Simulation summary

HSE06 hybrid DFT predicts that cubic SrPb3S4 (space group Pm-3m, No. 221) has an E_f of -1.02 eV atom⁻¹.

r2SCAN meta-GGA gives orthorhombic Ti2GeO6 (space group Ibam, No. 72) an E_f of -2.71 eV atom⁻¹.

r2SCAN meta-GGA gives triclinic Ca7V3N9 (space group P-1, No. 2) an E_f of -1.34 eV atom⁻¹.

r2SCAN meta-GGA gives orthorhombic Nb3Be2B4 (space group Cmmm, No. 65) an E_f of -0.69 eV atom⁻¹.

r2SCAN0 gives tetragonal Rb16PbHg7F32 (space group P4/mmm, No. 123) an E_f of -2.46 eV atom⁻¹.

r2SCAN meta-GGA gives PrRh2Ge2 (space group I4/mmm) an E_f of -0.95 eV atom⁻¹.

HSEsol predicts that triclinic FeTi16Sn3O40 (space group P1, No. 1) has an E_f of -2.93 eV atom⁻¹.

r2SCAN meta-GGA gives rhombohedral Mg2RhZn3 (space group R-3m, No. 166) an E_f of -0.40 eV atom⁻¹.

r2SCAN+rVV10 gives monoclinic YGa3N4 (space group Cm, No. 8) an E_f of -0.81 eV atom⁻¹.

r2SCAN meta-GGA gives triclinic Li4Fe3Ti3Nb2O16 (space group P1, No. 1) an E_f of -2.59 eV atom⁻¹.

r2SCANh gives monoclinic La4Ti5Si4O22 (space group C2/m, No. 12) an E_f of -3.44 eV atom⁻¹.

r2SCAN meta-GGA predicts that tetragonal Gd3Ni2Si2N3 (space group I4/mmm, No. 139) has an E_f of -1.31 eV atom⁻¹.

HSEsol predicts that KCa7Sn4Se16 (space group C2/m) has an E_f of -1.28 eV atom⁻¹.

r2SCAN+rVV10 predicts that orthorhombic Cd3Te2S (space group Imm2, No. 44) has an E_f of -0.59 eV atom⁻¹.

r2SCAN+U gives magnesia (MgO) an E_f of -3.05 eV atom⁻¹. Experimentally, it has a formation enthalpy of -601.6 kJ/mol (298 K, microcrystal).

DFT-LDA gives Ni25Si9 (space group P-3) an E_f of -0.54 eV atom⁻¹.

r2SCAN meta-GGA gives tetragonal Zr5N4 (space group I4/m, No. 87) an E_f of -1.76 eV atom⁻¹.

r2SCAN meta-GGA predicts that orthorhombic Sc7GeS5 (space group Cmcm, No. 63) has an E_f of -1.81 eV atom⁻¹.

r2SCAN+rVV10 predicts that BiGa2Se4 (space group P4/nnc) has an E_f of -0.63 eV atom⁻¹.

r2SCAN+rVV10 gives cubic perovskite caesium cadmium bromide (space group Pm-3m, No. 221) an E_f of -1.48 eV atom⁻¹. In the lab, CsCdBr3 (P63/mmc) shows a formation enthalpy of -743 kJ/mol (powder, 298.1 K, solution calorimetry).

r2SCAN+rVV10 predicts that monoclinic Pd5Au7 (space group C2/m, No. 12) has an E_f of -0.08 eV atom⁻¹.

r2SCAN meta-GGA predicts that tetragonal Sc4HfN5 (space group I4/mmm, No. 139) has an E_f of -2.17 eV atom⁻¹.

r2SCAN meta-GGA gives tetragonal ordered Mg0.25Zn0.75Te (space group I-42m, No. 121) an E_f of -0.68 eV atom⁻¹.

r2SCAN+U predicts that TiV2O5 (space group C2/c) has an E_f of -2.79 eV atom⁻¹.